Calculated properties

Formula, Space group, Case, Theory, Remark, Result, experiment
La2Ag4ZnGa, R-3m, -, PBE, -, ΔE_f -0.24 eV per atom, -
Nb4AsP3, Cc, Cc order with 50% unlike pairs, PBE, -, average volume per atom 16.4 A^3/atom, -
Cd5S3Se2, R3m, -, PBEsol, -, average volume per atom 26.0 A^3/atom, -
NbWS4, -, "two-dimensional crystal, +2.4% biaxial strain in its plane", r²SCAN, -, work function φ 6.14 eV, -
CoCu, P4/nmm, -, PET-OMat-S (machine-learned potential), -, minimum optical phonon frequency ω_min at the Γ point (imaginary modes negative) 131.5 cm⁻¹, -
NiAs-type chromium monotelluride, -, -1.2% biaxial strain in the (11-20) plane, LDA, -, average volume per atom 20.6 A^3/atom, unstrained CrTe (P63/mmc): volume 21.31 Å³/atom (diffraction)
VNbO4, Cmmm, +1.2% biaxial strain in the (001) plane, MACE-MPA-0 (machine-learned potential), -, strain-induced change in total energy 2.549 meV per atom; average of the two in-plane principal stresses (tension taken as positive) 2.906 GPa, -
Cs2FBr, P4/mmm, -, PET-MAD-S 1.6 (machine-learned potential), -, incompressibility 15 GPa, -
Cd2ZnS2Se, I-4m2, +0.5% biaxial strain in the (001) plane, PET-OMat-S (machine-learned potential), -, minimum optical phonon frequency ω_min at the Γ point (imaginary modes negative) 45.33 cm⁻¹, -
TlPbI3, Pm-3m, at 2 GPa, PBEsol, -, effective mass of electrons 0.13 m₀, -
BiCrS2Br2, Pmm2, +1.2% uniaxial strain along [010], rev-vdW-DF2, -, calculated band gap 0.00 eV, -
SbGa2PAs2, Imm2, -, WC, doubtful: it includes the strain energy of another functional's geometry, ΔE_f 0.02 eV per atom, -
HfGe2SiO8, Cmmm, +1.2% uniaxial strain along [010], HSE06@PBE, -, calculated band gap 4.15 eV, -
WMoS4, P-3m1, -, LDA, doubtful: it includes the strain energy of another functional's geometry, ΔE_f -1.07 eV per atom, -
MnHfO3, R-3, -, PBE, doubtful, direction-averaged hole mass m_h (harmonic mean) 5.034 m₀, -
CaFe2PAs, I4mm, -1% uniaxial strain along [100], MACE-MPA-0 (machine-learned potential), -, average volume per atom 15.3 A^3/atom, -
α-cristobalite GeO2, P41212, -, PBEsol, -, incompressibility 24 GPa, "GeO2 (rutile type, P42/mnm): bulk modulus 250 GPa"
Ba4Hf3ZrO10S2, P4mm, -, PBE, -, average volume per atom 16.6 A^3/atom, -
niobium oxide arsenate, P4/nmm, -, MACE-MPA-0 (machine-learned potential), -, second-order elastic constant C44 33.00 GPa; ν_H 0.281; longitudinal sound velocity v_l (polycrystalline) 5.763 km/s; polycrystalline shear wave velocity 3.181 km/s; θ_D from the mean sound velocity 439.5 K, -
MgCd2Zn3O6, C222, +1% biaxial strain in the (010) plane, PBE, -, direction-averaged hole mass m_h (harmonic mean) 0.381 m₀; strain-induced change in total energy 0.634 meV per atom; average of the two in-plane principal stresses (tension taken as positive) 0.762 GPa, -
hexagonal GeSb4Te7, P-3m1, -, r2SCAN+rVV10, -, ΔE_f -0.12 eV per atom, "formation enthalpy -135.32 kJ/mol (layered tetradymite-like, 298 K, silver-saturated, extrapolated from 455-505 K, EMF of galvanic cells)"
Mg4Bi2Se, P4/mmm, -, PET-OMat-S (machine-learned potential), without LO-TO splitting, top zone-centre optical mode 268 cm⁻¹, -
Ti9MnO20, C2/m, -, PBE+U, -, largest single-site spin moment (m_max) 3.080 μ_B, -
HfZr3O8, P-42m, +1% biaxial strain in the (001) plane, PBEsol, -, minimum optical phonon frequency ω_min at the Γ point (imaginary modes negative) 81.14 cm⁻¹; mean electronic dielectric constant ε_∞ 5.498; zero-frequency electronic refractive index (directional average) 2.345; birefringence (n_e − n_o) -0.143, -
RbMnB3F12, Cm, -, r²SCAN, -, magnetization M 0.29 μB per atom, -
Ga4B2N3As3, Cm, on the lattice of Ga4B2N3Sb3, r²SCAN, -, mean distance to the closest neighbouring atom 1.940 angstrom; mean first-shell distance ⟨R⟩ for the As site 2.839 angstrom, -
Hg4SSeTe2, P3m1, "+2.4% uniaxial strain along [0001], other dimensions held", Stillinger-Weber (force field), -, strain-induced change in total energy 4.124 meV per atom; uniaxial stress (tension positive) 1.811 GPa, -
AlB6N4As3, Cm, -, GFN1-xTB (tight binding), -, DOS near E_F (about ±0.4 eV) 0.165 states/eV per atom, -
germanium selenide, -, two-dimensional crystal, LDA, without LO-TO splitting, top zone-centre optical mode 291 cm⁻¹, -
HfTi2VO8, Pmmm, -2% uniaxial strain along [001], PBE, -, spin polarization near the Fermi level 92.72 %; largest single-site spin moment (m_max) 1.009 μ_B; strain-induced change in total energy 5.437 meV per atom; uniaxial stress (tension positive) -7.972 GPa, -
WCrO6, P4/mmm, -, PBEsol, -, average volume per atom 12.8 A^3/atom, -
NbRu3O8, Cmmm, at 6 GPa, PBE, -, DOS near E_F (about ±0.4 eV) 0.516 states/eV per atom, -